* GaBiS4 (Cmmm, #65): PBEsol+D3(BJ) (remark: without LO-TO splitting) highest-frequency Γ mode without LO–TO splitting 310 cm-1
* Cd2Zn5S5Te2 (R3m): Stillinger-Weber (force field) (remark: without LO-TO splitting) highest-frequency Γ mode without LO–TO splitting 443 cm-1
* LaPd2Cd (R-3m, #166): PET-OMat-S (machine-learned potential) (remark: without LO-TO splitting) highest-frequency Γ mode without LO–TO splitting 163 cm-1
* fluorite-type lutetium dihydride (Fm-3m, #225), applied [001]–[110] shear of +4.5%: DFT (r2SCAN) (remark: without LO-TO splitting) highest-frequency Γ mode without LO–TO splitting 1239 cm-1 [experimental value: unstrained LuH2 (Fm-3m): highest zone-centre phonon = 1200 cm⁻¹ (powder, Raman spectroscopy)]
* MgCdSSe (Pmm2, #25), -0.8% (010) biaxial strain: DFT-PBEsol (remark: without LO-TO splitting) highest-frequency Γ mode without LO–TO splitting 340 cm-1
* Rb2CaCd2Te4 (C2/m, #12), fixed Cs2CaCd2Te4 cell: DFT-PBEsol (remark: without LO-TO splitting) highest-frequency Γ mode without LO–TO splitting 185 cm-1
* Mg3Cu2In (P4/mmm, #123), -0.75% (001) biaxial strain: PET-MAD-S 1.6 (machine-learned potential) (remark: without LO-TO splitting) highest-frequency Γ mode without LO–TO splitting 279 cm-1
* TiSnPtS6 (R3, #146): r2SCAN+D3(BJ) (remark: without LO-TO splitting) highest-frequency Γ mode without LO–TO splitting 336 cm-1
* Mn4RhAu3 (I4/mmm, #139): DFT-PBEsol (remark: not the ground state; without LO-TO splitting) highest-frequency Γ mode without LO–TO splitting 239 cm-1
* ScInN2 (P4/nmm, #129): SOGGA11 (remark: without LO-TO splitting) highest-frequency Γ mode without LO–TO splitting 603 cm-1
* TaNbV4 (F-43m, #216): PET-OMat-S (machine-learned potential) (remark: without LO-TO splitting) highest-frequency Γ mode without LO–TO splitting 346 cm-1
* Mg3ZnO4 (P-43m, #215): DFT-PBEsol (remark: without LO-TO splitting) highest-frequency Γ mode without LO–TO splitting 531 cm-1
* GaSF (R3m, #160), under 4 GPa: rVV10 (remark: without LO-TO splitting) highest-frequency Γ mode without LO–TO splitting 597 cm-1
* Ca2AuAg (P4/mmm, #123): hybrid DFT (HSE06) (remark: without LO-TO splitting) highest-frequency Γ mode without LO–TO splitting 187 cm-1
* Zr3FeO (Pm-3m), on the lattice of Zr3TiO: DFT (r2SCAN) (remark: without LO-TO splitting) highest-frequency Γ mode without LO–TO splitting 489 cm-1
* D022 Mn3Ge: DFT-PBEsol (remark: not the ground state; without LO-TO splitting) highest-frequency Γ mode without LO–TO splitting 318 cm-1
* InGaSb2O8 (P-1, #2): MACE-MPA-0 (machine-learned potential) (remark: without LO-TO splitting) highest-frequency Γ mode without LO–TO splitting 750 cm-1
* Zr2S3Se (Pm, #6): r2SCAN+rVV10 (remark: without LO-TO splitting) highest-frequency Γ mode without LO–TO splitting 323 cm-1
* Nb4VCrC2N4 (Cm, #8), -3% (100) biaxial strain: PET-OMAD-S (machine-learned potential) (remark: without LO-TO splitting) highest-frequency Γ mode without LO–TO splitting 756 cm-1
* BaNiPF (P4/nmm, #129): hybrid DFT (HSE06) (remark: without LO-TO splitting) highest-frequency Γ mode without LO–TO splitting 336 cm-1
* L11 CuNi (R-3m, #166): EAM (force field) (remark: without LO-TO splitting) highest-frequency Γ mode without LO–TO splitting 304 cm-1
* Ti2ZnN MAX phase: DFT-PBEsol (remark: without LO-TO splitting) highest-frequency Γ mode without LO–TO splitting 633 cm-1
* hexagonal zinc metatitanate, +1.2% (0001) biaxial strain: r2SCAN+D3(BJ)-ATM (remark: without LO-TO splitting) highest-frequency Γ mode without LO–TO splitting 694 cm-1
* Heusler MnCo2Si, -0.5% (001) biaxial strain: DFT-PBEsol (remark: without LO-TO splitting) highest-frequency Γ mode without LO–TO splitting 328 cm-1
* InAl4P3N2 (R3m, #160): DFT-PBEsol (remark: without LO-TO splitting) highest-frequency Γ mode without LO–TO splitting 669 cm-1
* Mg2HfO4 (Fd-3m, #227), under 4 GPa: DFT-PBEsol (remark: without LO-TO splitting) highest-frequency Γ mode without LO–TO splitting 798 cm-1
* SnSi5C6 (P3m1, #156), -2.4% (0001) biaxial strain: DFT (r2SCAN) (remark: without LO-TO splitting) highest-frequency Γ mode without LO–TO splitting 970 cm-1
* Zn2Hg2Se3Te (P3m1): DFT (r2SCAN) (remark: without LO-TO splitting) highest-frequency Γ mode without LO–TO splitting 221 cm-1
* KCdSbCl6 (P312), -3% biaxial strain in the (0001) plane, other dimensions held: HISS+SOC (remark: without LO-TO splitting) highest-frequency Γ mode without LO–TO splitting 266 cm-1
* SrZrPbO5 (P-1, #2): SevenNet-0 (machine-learned potential) (remark: without LO-TO splitting) highest-frequency Γ mode without LO–TO splitting 701 cm-1
* Ba2Ca2P2O (I4/mmm): DFT (r2SCAN) (remark: without LO-TO splitting) highest-frequency Γ mode without LO–TO splitting 360 cm-1
* Ti2PtN (R-3m), on the lattice of Ti2RhN: DFT-PBEsol (remark: without LO-TO splitting) highest-frequency Γ mode without LO–TO splitting 645 cm-1